DFT results

Crystal  Symmetry  Case  Functional  Remark  Theoretical Eg^dir [eV]  measured
BaHgS2  No. 26  lattice parameters and atomic positions from r2SCAN+rVV10  mTASK  -  2.02  -
beta-Ag8SnSe6  -  -  r2SCAN0  it relaxed far from the starting structure  1.64  band gap 0.82 eV